[GGA-PBEsol] half-Heusler TiPdGe, neutral missing Ge atom (VGe), 48-atom cell: total magnetic moment per cell = 2 μB, largest local spin magnetic moment μ_spin = 0.231 μB
[r2SCAN+SOC] BaCu2Si [Pmmn], (100) surface plane, 12.5 Å film (remark: doubtful: it includes the strain energy of another functional's geometry): surface energy γ = 0.85 J m-2
[r²SCAN] TaNbNi [Fmmm], (110) surface plane, 8.4 Å film: workfunction = 4.17 eV
[HSE] Ba2In2O5 [Pmm2], neutral missing O atom (VO) (site 4 of 4), 36-atom cell: theoretical maximum gap around the Fermi energy = 2.348 eV, theoretical electronic gap between occupied and empty levels = 2.348 eV [measured: Ba2In2O5 (Ima2): optical gap = 2.94 eV (at an unstated temperature, by diffuse reflectance spectroscopy, on a polycrystal)]